Formula; Space group; Case; expt.; Functional; Remark; Result
cubic TiNiCo4; F-43m; on the lattice of TiIrCo4; -; PBEsol; doubtful; wavenumber of the lowest-lying optical phonon at the Brillouin zone centre (negative if imaginary) 60.91 cm⁻¹
1T-TaSe2; P-3m1; -1% uniaxial strain along [1-100]; unstrained TaSe2 (P63/mmc): volume 21.67 Å³/atom (diffraction); HSE06+D3(BJ); -; volume 20 Å3/atom